Calculated properties

formula & space group & system & measured & theory & result \\
\hline
LiCl (lithium chloride) & Immm & point defect $\mathrm{Li_{i}}^{×}$, under +1.6% of biaxial strain in the (110) plane, 32-atom cell & undoped LiCl (NaCl structure, Fm-3m): band gap = 9.5 eV (approximate value) & PBEsol & theoretical largest E$_{g}$ near the Fermi energy 5.154 eV; theoretical occupied-unoccupied gap 0.691 eV \\
Ge4 Si1 & R-3m & - & Ge0.8Si0.2 (diamond, random alloy, Fd-3m): band gap = 0.85 eV (300 K) & r2SCAN & theoretical largest E$_{g}$ near the Fermi energy 0.668 eV; theoretical occupied-unoccupied gap 0.668 eV \\
Zr2HfSiO8 & Cmm2 & neutral Hf-on-Zr antisite (site 1 of 2), 24-atom cell & - & HSE06 & theoretical largest E$_{g}$ near the Fermi energy 4.152 eV; theoretical occupied-unoccupied gap 4.152 eV \\
Mg1 S2 Se2 Zn3 & P3m1 & point defect $\mathrm{Cd_{Zn}}$ (next to 4 Se), 1 in 12 & - & HSE06+D3(BJ) & theoretical largest E$_{g}$ near the Fermi energy 2.557 eV; theoretical occupied-unoccupied gap 2.557 eV \\
Cd2 S1 Se1 & R3m & - & - & PBE & theoretical largest E$_{g}$ near the Fermi energy 0.617 eV; theoretical occupied-unoccupied gap 0.617 eV \\
willemite-II trisilicon tetranitride & - & - & Si3N4 (amorphous): band gap = 5.0 eV (approximate value) & r²SCAN+D3(BJ) & theoretical largest E$_{g}$ near the Fermi energy 4.794 eV; theoretical occupied-unoccupied gap 4.794 eV \\
SiO2 & C2 & N substituting for O (site 3 of 5), 1 in 16 & undoped SiO2 (amorphous, fused silica): band gap = 9.0 eV (298 K) & HSE06@PBE & theoretical largest E$_{g}$ near the Fermi energy 3.519 eV; theoretical occupied-unoccupied gap 2.996 eV; total spin moment m$_{s}$ of the cell 1 Bohr magnetons; highest spin magnetic moment among all atomic sites 0.284 Bohr magnetons \\
Pb6SSe3Te2 & P3m1 & - & - & HSE06@PBE & theoretical largest E$_{g}$ near the Fermi energy 0.650 eV; theoretical occupied-unoccupied gap 0.650 eV \\
Mg1 O3 Zn2 & Pmm2 & - & Mg1 O3 Zn2 (alloy, P63mc): band gap = 3.99 eV (film, optical transmission) & r2SCAN & theoretical largest E$_{g}$ near the Fermi energy 1.850 eV; theoretical occupied-unoccupied gap 1.850 eV \\
Mg2 O3 Zn1 & P-3m1 & point defect $\mathrm{Ag_{Zn}}$, 1 in 4 & - & PBE+D3 & theoretical largest E$_{g}$ near the Fermi energy 1.739 eV; theoretical occupied-unoccupied gap 0.000 eV \\
Al4 As1 P2 Sb1 & P-42m & point defect $\mathrm{V_{As}}^{×}$, 32-atom cell & - & PBE & theoretical largest E$_{g}$ near the Fermi energy 0.408 eV; theoretical occupied-unoccupied gap 0.000 eV \\
LuYAl2O6 & Imm2 & neutral Lu-on-Al antisite, 40-atom cell & - & r²SCAN+rVV10 & theoretical largest E$_{g}$ near the Fermi energy 4.647 eV; theoretical occupied-unoccupied gap 4.647 eV \\